Computed values

Q: What does PET-MAD-S 1.6 (machine-learned potential) give for InGaN<sub>2</sub> (P3m1, no. 156)?
A: The lowest optical phonon at the zone centre (negative if imaginary) is 112.0 cm⁻¹.

Q: What does PBE0@PBE give for CaZnO<sub>2</sub> (P-4m2, no. 115) (+0.75% biaxial strain in the (001) plane)?
A: The computed band gap is 3.45 eV.

Task: estimate the DFT-PBE result for Gd2YO2 (I4/mmm).
Answer: density of states within about 0.2 eV of the Fermi level 1.024 states/eV per atom, spin polarisation near the Fermi level -23.94 % and largest spin moment on one atom 6.886 μB

Q: What does DFT-PBEsol give for hexagonal Pd<sub>2</sub>Si?
A: The density is 9.607 g/cm³, the mean distance to the nearest neighbour is 2.457 Å, the lattice constant a is 6.471 Å, the lattice constant c is 3.445 Å and the mean distance from the Pd site to its first shell of neighbours is 2.646 Å.
Experiment gives it a density of 9.59 g/cm³ and a = 6.497 Å (Fe2P type (C22), Pd-rich limit).

Q: What does DFT-r2SCAN give for Sr<sub>2</sub>FeOsO<sub>6</sub> (P4/mmm, no. 123) (P4/mmm order with 33% unlike pairs)?
A: The computed band gap is 0.00 eV.

Task: estimate the DFT (LDA) result for ScBi2GaO6 (R-3) (-3% biaxial strain in the (0001) plane, other dimensions held).
Answer: hole mass (harmonic mean over directions) 1.403 m_e

Task: estimate the DFT-PBEsol result for ZrS<sub>2</sub> (Fm-3m, no. 225).
Answer: mean Fermi velocity 3.202 10⁵ m/s and energy relative to the P42/nmc structure 55.57 meV/atom

Q: What does PBE+D3(BJ) give for TaTi<sub>2</sub>S<sub>4</sub>Se<sub>2</sub> (P-3m1, no. 164)?
A: The density of states within about 0.2 eV of the Fermi level is 0.343 states/eV per atom.

Q: What does r2SCAN0 give for Ga<sub>4</sub>Al<sub>2</sub>P<sub>3</sub>As<sub>3</sub> (Pm, no. 6)?
A: The computed band gap is 2.74 eV.

Task: estimate the rSCAN result for Pt<sub>5</sub>Se<sub>4</sub> (P2<sub>1</sub>/c, no. 14).
Answer: density of states within about 0.4 eV of the Fermi level 0.311 states/eV per atom

Task: estimate the DFT-PBE result for ZrSi<sub>5</sub>Ge<sub>6</sub> (P3m1, no. 156).
Answer: formation energy 0.11 eV per atom

Task: estimate the DFT-HSE06 result for rutile MoO<sub>2</sub> (P4<sub>2</sub>/mnm, no. 136).
Answer: computed band gap 0.00 eV

Q: What does PET-MAD-S 1.6 (machine-learned potential) give for Si (C2/m) (+2.4% uniaxial strain along [100]) (remark: without LO-TO splitting)?
A: The highest zone-center phonon frequency is 529 cm⁻¹.
Experimentally, unstrained Si (Fd-3m) has a highest zone-centre phonon of 521 cm⁻¹ (at room temperature, by Raman spectroscopy).

Q: What does GFN1-xTB (tight binding) give for cubic TiS<sub>2</sub> (Fd-3m, no. 227) (+2.25% biaxial strain in the (001) plane, other dimensions held)?
A: The computed band gap is 0.32 eV.
In the lab, unstrained TiS2 (CdI2 type, P-3m1) shows a band gap of 0.3 eV (single crystal).

Q: What does revTPSS give for rutile VO<sub>2</sub> (-2.4% biaxial strain in the (001) plane)?
A: The density of states within about 0.2 eV of the Fermi level is 0.506 states/eV per atom, the spin polarisation near the Fermi level is 99.98 % and the largest spin moment on one atom is 1.062 μB.

Q: What does PET-OMat-S (machine-learned potential) give for GaRu<sub>3</sub>C (Pm-3m, no. 221)?
A: The volume is 13.0 Å³ per atom.